First-principles data

KNbO3 in Pm-3m was studied in SCAN, where its calculated least direct gap equals 2.63 eV.
KPb2Cl5 in P21/c was studied in HSE06 (remark: it relaxed far from the starting structure), where its volume equals 28.5 Å³ per atom. Experimentally, it has a volume of 27.44 Å³/atom (diffraction).
Within HSE06 with spin-orbit coupling, bytízite (Cu3SbSe3) (r²SCAN-relaxed geometry) is found to have a calculated least direct gap of 1.47 eV.
Within MS2, SbF3 in Ama2 is found to have a calculated least direct gap of 5.03 eV.
B2Nd3Ni13 in P6/mmm was studied in HSE06, where its lattice constant a equals 4.994 Å and its lattice constant c equals 11.025 Å. When it is measured, a = 5.026, c = 10.959 Å (298 K).
orthorhombic PdSe2 was studied in B3LYP (remark: it relaxed far from the starting structure; without LO-TO splitting), where its top optical phonon equals 269 cm⁻¹. Measurements on it find a highest zone-centre phonon of 271.5 cm⁻¹ (orthorhombic puckered pentagonal layered, 300 K, Raman).
rock-salt LaP in Fm-3m was studied in r2SCAN, where its cohesive energy equals 5.48 eV per atom. As measured, it has a cohesive energy of 1050 kJ/mol (heats of formation).
Within optB86b-vdW, rock salt CoO is found to have a volume of 9.0 Å³ per atom. In the lab, CoO (Fm-3m) shows a volume of 9.65 Å³/atom (diffraction).